DFT results

- layered LiCoO2 (R-3m), at 5 GPa: DFT (PBEsol) Hill shear modulus 102.2 GPa, VRH Young's modulus 258.4 GPa, elastic stiffness constant C11 399.3 GPa, elastic stiffness constant C12 130.5 GPa, elastic stiffness constant C13 96.66 GPa, elastic stiffness constant C33 251.3 GPa [expt.: LiCoO2 (R-3m) at ambient pressure: shear modulus 80 GPa (pulse-echo ultrasound), Young's modulus 198 GPa (pulse-echo ultrasound)]
- WNbMo2 (Fm-3m): MACE-MPA-0 (machine-learned potential) Hill shear modulus 122.5 GPa, VRH Young's modulus 325.6 GPa, elastic stiffness constant C11 570.5 GPa, elastic stiffness constant C12 190.7 GPa, elastic stiffness constant C44 90.65 GPa, ν_VRH 0.329
- TaIrCu2 (P4/mmm): PET-OMAD-S (machine-learned potential) Hill shear modulus 70.63 GPa, VRH Young's modulus 192.2 GPa, elastic stiffness constant C11 332.6 GPa, elastic stiffness constant C12 250.3 GPa, elastic stiffness constant C13 159.8 GPa, elastic stiffness constant C33 290.9 GPa
- CsLaS2 (R-3m): PET-OMAD-S (machine-learned potential) Hill shear modulus 17.47 GPa, VRH Young's modulus 45.55 GPa, elastic stiffness constant C11 61.61 GPa, elastic stiffness constant C12 25.05 GPa, elastic stiffness constant C13 26.01 GPa, elastic stiffness constant C33 71.84 GPa
- ordered Ge0.25Si0.75 (P-4m2), biaxial ε_∥ = -1.6%, (001) plane: DFT (PBEsol) Hill shear modulus 60.01 GPa, VRH Young's modulus 148.9 GPa, elastic stiffness constant C11 188.1 GPa, elastic stiffness constant C12 35.77 GPa, elastic stiffness constant C13 62.66 GPa, elastic stiffness constant C33 162.2 GPa
- Ba2CuO2Br (R-3m): PET-OMAD-S (machine-learned potential) Hill shear modulus 13.00 GPa, VRH Young's modulus 35.45 GPa, elastic stiffness constant C11 67.58 GPa, elastic stiffness constant C12 37.66 GPa, elastic stiffness constant C13 29.97 GPa, elastic stiffness constant C33 61.31 GPa
- Sc3BSn (Pm-3m): DFT (PBEsol) Hill shear modulus 73.01 GPa, VRH Young's modulus 171.9 GPa, elastic stiffness constant C11 208.3 GPa, elastic stiffness constant C12 29.01 GPa, elastic stiffness constant C44 63.63 GPa, ν_VRH 0.177
- NaAgCl2 (P4/mmm): DFT (LDA) Hill shear modulus 14.90 GPa, VRH Young's modulus 40.70 GPa, highest phonon frequency at q = 0 for the cell used in the calculation 234.3 cm-1, ν_VRH 0.366, aggregate compressional wave velocity V_P 4.064 km s⁻¹, shear sound speed (polycrystalline) 1.869 km s⁻¹
- w-BN, at 8 GPa: PET-OMAD-S (machine-learned potential) Hill shear modulus 370.1 GPa, VRH Young's modulus 850.4 GPa, elastic stiffness constant C11 928.7 GPa, elastic stiffness constant C12 193.7 GPa, elastic stiffness constant C13 74.95 GPa, elastic stiffness constant C33 1089 GPa [expt.: BN (phase not stated) at ambient pressure: Young's modulus 83 GPa (ceramic, hot-pressed, 5% porosity); BN (zincblende, F-43m) at ambient pressure: shear modulus 399 GPa (single crystal, Brillouin scattering)]
- brucite MgH2O2: PBE+D3(BJ) Hill shear modulus 42.44 GPa, VRH Young's modulus 101.8 GPa, elastic stiffness constant C11 163.8 GPa, elastic stiffness constant C12 46.18 GPa, elastic stiffness constant C13 14.09 GPa [expt.: shear modulus 33.4 GPa (Brillouin elastic constants), C11 156.7 GPa (brucite, trigonal, single crystal, 300 K, Brillouin scattering), C12 44.4 GPa (brucite (CdI2-type, trigonal), single crystal, 300 K, Brillouin spectroscopy), C13 12 GPa (brucite, trigonal, single crystal, 300 K, Brillouin scattering)]
- NaSbF6 (Fm-3m), at 2.5 GPa: DFT (PBEsol) Hill shear modulus 12.33 GPa, VRH Young's modulus 33.54 GPa, elastic stiffness constant C11 101.9 GPa, elastic stiffness constant C12 9.05 GPa, elastic stiffness constant C44 2.76 GPa
- tetragonal TlInSe2 (I4/mcm): DFT (PBEsol) Hill shear modulus 14.84 GPa, VRH Young's modulus 38.23 GPa, elastic stiffness constant C11 46.32 GPa, elastic stiffness constant C12 17.93 GPa, elastic stiffness constant C13 17.53 GPa [expt.: C11 42.11 GPa (single crystal, ultrasonic pulse-echo overlap), C12 12.59 GPa (single crystal, ultrasonic pulse-echo overlap), C13 8.93 GPa (single crystal, ultrasonic pulse-echo overlap)]
- zinc-blende ZnSe (F-43m): DFT (PBEsol) Hill shear modulus 28.72 GPa, VRH Young's modulus 75.24 GPa, elastic stiffness constant C11 89.66 GPa, elastic stiffness constant C12 54.10 GPa, elastic stiffness constant C44 39.61 GPa [expt.: shear modulus 29.1 GPa, Young's modulus 70 GPa (CVD material), C11 85.9 GPa (298 K), C12 50.2 GPa (cubic, single crystal, 298 K), C44 44 GPa (cubic, 293 K)]
- Al3BAs4 (P-43m): PET-OMAD-S (machine-learned potential) Hill shear modulus 42.41 GPa, VRH Young's modulus 107.6 GPa, highest phonon frequency at q = 0 for the cell used in the calculation 517.1 cm-1, energy of mixing ΔE_mix (reference states: AlAs and BAs, both in space group F-43m) 124.0 meV per atom, ν_VRH 0.269, Vickers hardness predicted by an empirical model 6.403 GPa
- CdZnS2 (R3m): DFT (PBEsol) Hill shear modulus 23.74 GPa, VRH Young's modulus 63.74 GPa, elastic stiffness constant C11 102.0 GPa, elastic stiffness constant C12 48.47 GPa, elastic stiffness constant C13 46.52 GPa
- zinc-blende HgTe: DFT (PBEsol) Hill shear modulus 14.24 GPa, VRH Young's modulus 38.40 GPa, elastic stiffness constant C11 52.77 GPa, elastic stiffness constant C12 36.79 GPa, elastic stiffness constant C44 20.97 GPa, highest phonon frequency at q = 0 for the cell used in the calculation 132.7 cm-1 [expt.: shear modulus 14.7 GPa, Young's modulus 39.4 GPa (290 K, Hill average from single-crystal stiffnesses), C11 59.7 GPa, C12 38.1 GPa (zincblende, 290 K), C44 21.1 GPa (zinc blende, 300 K)]